Computed values

formula & space group & case & theory & remark & result & experiment \\
\hline
orthorhombic Si$_{2}$GeO$_{6}$ & C222 & (001) in-plane biaxial strain of +2% & LDA & - & length of lattice vector a 5.213 Å; unit-cell parameter b 9.163 Å; unit cell dimension c 5.501 Å; mass per unit volume 2.841 g/cc; mean NN distance 1.626 Å; shortest Si–neighbor distance in the first coordination shell 1.612 Å & - \\
Ag2FeGeO4 & Pc & - & PBE+U & - & length of lattice vector a 5.670 Å; unit-cell parameter b 5.862 Å; unit cell dimension c 8.869 Å; conventional unit cell angle β 127.3 deg & - \\
tetragonal PbTiO3 & P4mm & -1.6% uniaxial strain along [001] & GGA-PBE & - & length of lattice vector a 3.853 Å; unit cell dimension c 4.684 Å; mass per unit volume 7.235 g/cc; mean NN distance 1.994 Å; shortest Ti–neighbor distance in the first coordination shell 1.748 Å; first-shell Ti bond distance (max.) 1.748 Å & unstrained PbTiO3 (P4mm): density 7.78 g/cm³ (ceramic); unstrained PbTiO3 (tetragonal perovskite, P4mm): a = 3.9, c = 4.142 Å (298 K, X-ray powder diffraction) \\
monoclinic Ta$_{2}$ZrMgO$_{8}$ & Cm & - & GGA-PBE & - & length of lattice vector a 15.92 Å; unit-cell parameter b 3.738 Å; unit cell dimension c 5.251 Å; mass per unit volume 6.441 g/cc; mean NN distance 1.954 Å; conventional unit cell angle β 92.42 deg & - \\
rock-salt ScN & Fm-3m & at 5 GPa & r²SCAN & - & length of lattice vector a 4.476 Å; mass per unit volume 4.366 g/cc; mean NN distance 2.238 Å; shortest N–neighbor distance in the first coordination shell 2.238 Å; first-shell N bond distance (max.) 2.238 Å; volume strain ε$_{V}$ -2.222 % & ScN (Fm-3m) at ambient pressure: density 4.298 g/cm³ (X-ray); ScN (rock salt, Fm-3m) at ambient pressure: a = 4.5 Å \\
orthorhombic MnCrSnO$_{4}$ & P2$_{1}$2$_{1}$2$_{1}$ & - & PBE+U & - & length of lattice vector a 5.419 Å; unit-cell parameter b 6.266 Å; unit cell dimension c 11.21 Å & - \\
Lu2O3 & R-3 & - & GGA-PBE & doubtful & length of lattice vector a 5.727 Å; unit cell dimension c 15.62 Å; ⟨d⟩ from the Lu site to its 6 NNs 2.262 Å & - \\
GaInO3 & R32 & - & r²SCAN & - & length of lattice vector a 5.280 Å; unit cell dimension c 13.94 Å; mass per unit volume 6.885 g/cc; mean NN distance 2.031 Å; shortest In–neighbor distance in the first coordination shell 2.090 Å; first-shell In bond distance (max.) 2.277 Å & - \\
rhombohedral AlLaO$_{3}$ & - & [0001] axis strained uniaxially by +2% & GGA-PBEsol & - & length of lattice vector a 5.332 Å; unit cell dimension c 13.31 Å; mass per unit volume 6.503 g/cc; mean NN distance 2.021 Å; shortest La–neighbor distance in the first coordination shell 2.478 Å; first-shell La bond distance (max.) 2.854 Å & unstrained AlLaO3 (pseudo-cubic perovskite, R-3c): a = 3.79 Å (single crystal, pseudo-cubic lattice parameter); unstrained AlLaO3 (rhombohedral perovskite, R-3c): density 6.51 g/cm³ \\
trigonal Cd$_{2}$OS & P3m1 & (0001) in-plane biaxial strain of +1.2% & GGA-PBEsol & - & length of lattice vector a 3.877 Å; unit cell dimension c 6.229 Å; mass per unit volume 5.589 g/cc; mean NN distance 2.277 Å; shortest Cd–neighbor distance in the first coordination shell 2.177 Å; first-shell Cd bond distance (max.) 2.518 Å & - \\
CdI2-type PtSe$_{2}$ & - & (0001) in-plane biaxial strain of +3% & PBE+D3(BJ) & - & length of lattice vector a 3.885 Å; unit cell dimension c 4.634 Å; mass per unit volume 9.679 g/cc; mean NN distance 2.553 Å; shortest Pt–neighbor distance in the first coordination shell 2.553 Å; first-shell Pt bond distance (max.) 2.553 Å & unstrained PtSe2 (CdI2 type, P-3m1): a = 3.732, c = 5.072 Å; unstrained PtSe2 (P-3m1): density 9.53 g/cm³ \\
monoclinic SnTi$_{2}$Pb$_{3}$O$_{9}$ & Cm & (001) in-plane biaxial strain of +0.75% & GGA-PBE & - & length of lattice vector a 11.30 Å; unit-cell parameter b 5.513 Å; unit cell dimension c 7.299 Å; mass per unit volume 7.338 g/cc; mean NN distance 2.023 Å; shortest O–neighbor distance in the first coordination shell 1.732 Å & - \\